Computed values

Q: What does r²SCAN give for tetragonal Al1 Mg4 Nb1 O8 [I-4] ([001], [100] shear strain component = +2.25%)?
A: The calculated E_gap is 4.1 eV.

Q: What does revPBE give for an atomically thin sheet of Ni1 O1 (+1.6% in-plane uniaxial strain perpendicular to the shortest lattice vector)?
A: The calculated E_gap is 0.0 eV.

Task: estimate the optB88-vdW result for Hf2Si6C7Ge [P3m1].
Answer: calculated E_gap 0.0 eV

Q: What does LDA give for tetragonal Ag1 In2 Li1 Pt4 [P4/mmm]?
A: The calculated E_gap is 0.0 eV.

Q: What does LDA give for monoclinic Ga2 In3 N5 [Cm] (+1.5% [010] uniaxial strain, lateral dimensions fixed)?
A: The calculated E_gap is 0.3 eV.

Q: What does HSE06@PBE give for RbNaSeO4 [P-3m1]?
A: The calculated E_gap is 5.6 eV.

Task: estimate the HSE06@PBE result for an atomically thin sheet of Ge1 S1.
Answer: calculated E_gap 2.4 eV

As measured, Ba0.5Sr0.5TiO3 (alloy, Pm-3m) has an optical gap of 3.05 eV (film, spin-coated at 5500 rpm on Si(100), annealed 850 C, reflectance Tauc plot).
Q: What does GGA-PBE give for tetragonal Ba1 O6 Sr1 Ti2 [P4/mmm]?
A: The calculated E_gap is 1.9 eV.

Task: estimate the GW (G₀W₀@PBE) result for cubic Ba1 Fe1 H6 Mg1 [F-43m].
Answer: calculated E_gap 2.1 eV

Q: What does HSE06@PBE give for SnGe3Si2N8 [Pm] (+3% biaxial strain in the (001) plane)?
A: The calculated E_gap is 3.3 eV.

Task: estimate the GGA-PBE result for monoclinic Ag3 In3 Li2 [Cm] (ε_biax = +1.5% in the (001) plane).
Answer: calculated E_gap 0.0 eV

Task: estimate the GGA-PBEsol result for orthorhombic In2 N7 Sc5 [Immm] (Immm-type order, 43% pairs of dissimilar atoms).
Answer: calculated E_gap 0.6 eV

Q: What does LAK give for cubic Co7 Ge6 Zr4 [Im-3m]?
A: The calculated E_gap is 0.0 eV.

Q: What does LDA give for Ti2VSnSe8 [P-3m1] (on the lattice of Hf2VSnSe8)?
A: The calculated E_gap is 0.0 eV.

Experimentally, ScN (rock salt, Fm-3m) has a band gap of 1.2 eV (ARPES).
Q: What does GW (G₀W₀@LDA) give for layered hexagonal ScN?
A: The calculated E_gap is 1.6 eV.

Q: What does r²SCAN give for cubic Ba1 La1 O6 Ti2 [Fm-3m] ([001], [110] shear strain component = +3.38%)?
A: The calculated E_gap is 0.0 eV.

Experimentally, BAs (zincblende, F-43m) has a band gap of 1.82 eV.
Task: estimate the r²SCAN result for wurtzite BAs [P63mc].
Answer: calculated E_gap 1.3 eV

Task: estimate the GGA-PBE result for monoclinic Al1 In5 P1 Sb5 [Cm] (+1% [100] uniaxial strain).
Answer: calculated E_gap 0.0 eV

Task: estimate the GGA-PBE result for trigonal N3 Nb2 V1 [P-3m1] (3 GPa).
Answer: calculated E_gap 0.0 eV

Q: What does HSE06@PBE give for CsSbNb2O7 [P4/mmm]?
A: The calculated E_gap is 3.3 eV.

Q: What does GGA-PBE give for tetragonal Cu2 Pd1 Ti1 [P4/mmm]?
A: The calculated E_gap is 0.0 eV.

Q: What does HSE give for trigonal La1 O3 Y1 [P3m1] (+1.5% [0001] uniaxial strain, lateral dimensions fixed)?
A: The calculated E_gap is 5.5 eV.

Q: What does GFN1-xTB (tight binding) give for trigonal C1 Ge5 Si6 [P3m1] (ε_biax = -0.8% in the (0001) plane)?
A: The calculated E_gap is 0.0 eV.

In experiments on SnO2 (tetragonal) at ambient pressure, the band gap is 3.6 eV (bulk value).
Q: What does GGA-PBEsol give for SnO2 [P6222] (at 4 GPa)?
A: The calculated E_gap is 2.1 eV.